Simulation summary

## PtTe (R-3m, No. 166), substitutional Ca on the Pt site, 3.85% Ca
r2SCAN+rVV10 results
cell parameter a: 3.988 Å
lattice parameter c: 20.35 Å
⟨d⟩ from the doped site to its 6 NNs: 2.961 Å
relative change in volume per atom: 1.798 %

## RuPtNiAl3 (P4mm, No. 99), (110) surface, 4.3 Å film
GGA-PBEsol results
calculated bandgap energy: 0.00 eV

## La3CuO6 (Cmc21, No. 36), neutral La self-interstitial, 40-atom cell
r²SCAN results
remark: doubtful: two programs disagree under PBEsol
total spin magnetic moment of the cell: 5 μB

## ScHf2Rh4Zn (R-3m, No. 166), substitutional Cd on the Zn site, 1 in 4
optPBE-vdW results
substitution energy E_sub: 0.54 eV

## Sc4ZrRu5 (P4/mmm, No. 123), (110) surface, 6.8 Å film
r²SCAN results
surface energy γ: 2.21 J/m²

## CaMgAl4 (F-43m, No. 216), substitutional Y on the Ca site, 1 in 8
AM05 results
remark: doubtful
electronic density of states near the Fermi level (within about 0.4 eV): 0.554 states/eV per atom

## ordered In0.6Ga0.4P (Imm2, No. 44), (010) surface, 10.1 Å film
HSE results
electron affinity (EA): 3.68 eV

## germanium dioxide (GeO2) (C2/m, No. 12)
HSE results
calculated direct band gap: 4.444 eV
experiment: GeO2 (rutile, P42/mnm): band gap = 4.68 eV (10 K, optical absorption)